First-principles data

I-Cu2WSe4
functional: hybrid DFT (HSE06)
computed least direct gap: 2.08 eV

HfSn2S6 [P-31m, trigonal]
functional: hybrid DFT (HSE06)
computed least direct gap: 1.75 eV

delafossite CuInO2
functional: hybrid DFT (HSE06)
computed least direct gap: 2.67 eV

Mg3AlP3 [P63mc, hexagonal]
functional: hybrid DFT (HSE06)
computed least direct gap: 2.12 eV

K2Li4O3 [I4/mmm, tetragonal]
functional: r²SCAN+rVV10
computed least direct gap: 4.16 eV

NbBrCl [F-43m]
functional: HSE06+D3
computed least direct gap: 2.49 eV
density: 5.56 g/cm³
energy above competing phases: 33 meV/atom

LaErCl6 [P-3, trigonal]
functional: hybrid DFT (HSE06)
remark: 4f levels left out
computed least direct gap: 5.57 eV

CdTe
functional: hybrid DFT (HSE06)
computed least direct gap: 1.57 eV
lab value: band gap = 1.5 eV (sphalerite, at Γ)

LiCo3O6 [C2/m, monoclinic]
functional: r²SCAN+U
computed least direct gap: 1.73 eV

Re6Te3Se8 [P1]
functional: hybrid DFT (HSE06)
computed least direct gap: 0.87 eV

marcasite FeTe2
functional: hybrid DFT (HSE06)
computed least direct gap: 1.45 eV

MgGa2S4 [I-4]
functional: hybrid DFT (HSE06)
computed least direct gap: 3.91 eV

Cs2Ag3TeBr3 [P21, monoclinic]
functional: r²SCAN+rVV10
computed least direct gap: 1.27 eV

cubic Lu2Ge2O7
functional: hybrid DFT (HSE06)
computed least direct gap: 5.50 eV

Cu3TaTe4 [P-43m]
functional: hybrid DFT (HSE06)
computed least direct gap: 2.25 eV

CdI [C2/m]
functional: r²SCAN+D4
computed least direct gap: 1.67 eV

Sr2BiTaO6 [R3]
functional: DFT (r2SCAN)
computed least direct gap: 3.31 eV

AgMgVO4 [Pnma]
functional: r²SCANh
computed least direct gap: 3.68 eV
density: 4.92 g/cm³

BaUO4 [P21/c]
functional: hybrid DFT (HSE06)
computed least direct gap: 3.92 eV

SrAl2S4 [I-4]
functional: hybrid DFT (HSE06)
computed least direct gap: 5.02 eV

cubic BaZrO3
functional: DFT (r2SCAN)
computed least direct gap: 3.96 eV
lab value: smallest direct gap = 4.86 eV (cubic perovskite, UV-visible transmittance)

K2CeO3 [C2/m, monoclinic]
functional: hybrid DFT (HSE06)
computed least direct gap: 4.22 eV

zircon-type DyAsO4
functional: hybrid DFT (HSE06)
remark: 4f levels left out
computed least direct gap: 6.08 eV

Tl3PaS4 [I-43m, cubic]
functional: hybrid DFT (HSE06)
computed least direct gap: 1.77 eV

ScSbO4 [I41md, tetragonal]
functional: hybrid DFT (HSE06)
computed least direct gap: 3.04 eV

Cd3BeTe4 [I-42m, tetragonal]
functional: hybrid DFT (HSE06)
computed least direct gap: 2.00 eV

K2NiF6 [Fm-3m, cubic], spin-restricted
functional: DFT (r2SCAN)
computed least direct gap: 2.53 eV

Bi3InO6 [Ia-3, cubic]
functional: DFT (r2SCAN)
computed least direct gap: 2.75 eV

CsLuO2 [P63/mmc, hexagonal]
functional: r²SCAN+rVV10
computed least direct gap: 3.34 eV

GaS [R-3m, rhombohedral]
functional: HSE06+D3
computed least direct gap: 2.58 eV
density: 4.04 g/cm³
energy above competing phases: 6 meV/atom
lab value: GaS (3-layer polytype, R-3m): band gap = 2.55 eV (film, room-temperature photoluminescence); GaS (hexagonal, P63/mmc): density = 3.75 g/cm³

SrCaSn [Pnma, orthorhombic]
functional: hybrid DFT (HSE06)
computed least direct gap: 0.67 eV

InSnO2(BO3) [Cmc21, orthorhombic]
functional: hybrid DFT (HSE06)
computed least direct gap: 3.57 eV